Computed values

compound, symmetry, system, functional, remark, result, experiment
Nb4VRu, P4/mmm, -, SevenNet-0 (machine-learned potential), -, G_Hill 19.77 GPa; E_Hill 57.32 GPa; elastic constant C11 228.3 GPa; elastic constant C12 184.1 GPa; elastic constant C13 173.4 GPa; elastic constant C33 201.3 GPa, -
Mg2BeS3, Cc, shear strain of +1.5% between the [010] and [001] directions, PBEsol, -, static dielectric constant κ 7.3, -
MgSe, P42/mnm, -, PBEsol, -, mean atomic volume 27.3 Å3/atom, -
Ba4AgAu3As2P2, Imm2, -, PET-OMat-S (machine-learned potential), -, mean atomic volume 27.5 Å3/atom, -
Sc3Se2S, Cmcm, -, r2SCAN+rVV10, doubtful: it includes the strain energy of another functional's geometry, "energy of mixing ΔE_mix (reference states: ScS and ScSe, both in space group P63/mmc) 9.099 meV per atom", -
Pb2FeWO6, Fm-3m, -, PBEsol+DMFT, -, largest long-lived d-shell local moment in the paramagnetic state 3.809 μB; highest instantaneous on-site magnetic moment of the d electrons 3.845 μB, -
Zr3TiS8, R-3m, -, r2SCAN+D3(BJ), -, unit-cell edge length a 7.226 Å; c 17.84 Å; calculated density 3.570 g/cm3; mean nearest-neighbor separation 2.492 Å; minimum distance from Zr to its nearest neighbors 2.546 Å; maximum first-shell Zr–neighbour separation r_max 2.558 Å, -
Ge7S3Se4, R3m, -, PET-OMAD-S (machine-learned potential), -, elastic constant C44 42.99 GPa; polycrystalline Poisson's ratio ν (Hill average) 0.253; longitudinal wave velocity of the polycrystalline aggregate 3.981 km/s; transverse sound velocity vt of the polycrystalline aggregate 2.289 km/s; θD from the mean sound velocity 274.6 K, -
PtCu2Al, F-43m, -, LDA, without LO-TO splitting, maximum zone-center phonon frequency (no LO-TO splitting) 293 cm⁻¹, -
ZrPdAg, I4mm, -, LDA, -, density of states N(E) averaged over approximately EF ± 0.4 eV 0.504 states/eV per atom, -
Si2Se3, R-3m, -, LDA, without LO-TO splitting, maximum zone-center phonon frequency (no LO-TO splitting) 412 cm⁻¹, -
CdInGa4, I-4m2, -, r²SCAN, doubtful: the cell and its end members may not have kept one structure, "energy of mixing ΔE_mix (reference states: InGa2 and CdGa2, both in space group Fd-3m) -12.92 meV per atom", -
27R-SiC, -, +1.5% uniaxial deformation along [1-100], HSE06, -, mean atomic volume 10.4 Å3/atom, "unstrained SiC (27-layer polytype, R3m): volume = 10.34 Å³/atom (diffraction)"
CrHfAs2, P-3m1, under biaxial strain of +1% in the (0001) plane, PET-OMat-S (machine-learned potential), -, mean atomic volume 18.7 Å3/atom, -
LaYAg2Te4, P21, -, HSE06, -, mean atomic volume 31.6 Å3/atom, -
TiNi6In, P4/mmm, constrained to the VNi6In lattice, r²SCAN, -, electrical resistivity at 300 K 16.5 μΩ·cm, -
TiW, Cmmm, -, PBEsol, -, electrical resistivity at 300 K 19.4 μΩ·cm, -
HgPbF6, R-3, -, r2SCAN+rVV10, -, calculated minimum direct band gap 1.869 eV, -
InWN3, P21/m, -, PBEsol, -, static dielectric constant κ 25.3, -
CaBi2O6, P-31m, -, r²SCAN, -, CBM effective mass 0.37 m_e, -
LaYNiCu, Amm2, -, r²SCAN, -, calculated band gap Eg 0.00 eV, -
Ag7P, Fm-3m, -, r²SCAN, -, calculated density 9.524 g/cm3; mean nearest-neighbor separation 2.894 Å; unit-cell edge length a 8.184 Å; mean distance d_avg of the 12 nearest atoms from the Ag site 2.894 Å, -
Na3H2F, Immm, -, r2SCAN+SOC, -, harmonic mean of the directional hole effective masses 1.733 m_e, -
ScTaO4, P21/c, -, PBEsol, -, transverse sound velocity vt of the polycrystalline aggregate 3.857 km/s; θD from the mean sound velocity 562.9 K, -
Na2AuCl, Fm-3m, -, HSE06, -, enthalpy of formation -0.84 eV per atom, -
Sr2PtPd3, R-3m, "(10-10) plane strained biaxially by +1.6%, remaining dimensions unchanged", HSE06, -, calculated band gap Eg 0.00 eV, -
CuAu, P-3m1, constrained to the PtAu lattice, PBEsol, -, density of states N(E) averaged over approximately EF ± 0.2 eV 0.317 states/eV per atom; ⟨vF⟩ 10.53 10⁵ m/s; unscreened plasma energy averaged over polarisation directions 7.769 eV; ab-plane unscreened plasma frequency 8.598 eV; free-carrier plasma energy in the c direction 5.764 eV; directionally averaged resistivity–mean free path product 8.957 10⁻¹⁶ Ω m², -
BP, P-6m2, -1% uniaxial deformation along [1-100], GW (G0W0 from HSE06), -, calculated band gap Eg 1.25 eV, unstrained BP (F-43m): band gap = 2.1 eV (indirect)
Ag2LiRhH6, Fm-3m, -, r2SCAN+D3(BJ)-ATM, -, one-third of the trace of the high-frequency dielectric tensor 6.300; directionally averaged long-wavelength refractive index 2.510; ne − no 0.000, -
LaScPt2Zn, I-4m2, -, r²SCAN, -, calculated density 10.19 g/cm3; mean nearest-neighbor separation 2.786 Å; unit-cell edge length a 4.092 Å; c 12.44 Å; mean distance d_avg of the 16 nearest atoms from the La site 3.464 Å, -
YZrSb2, R-3m, -, r2SCAN+SOC, -, mean atomic volume 27.1 Å3/atom, -
Ag2Cu4AsPS8, Pm, -, PBEsol, -, enthalpy of formation -0.24 eV per atom, -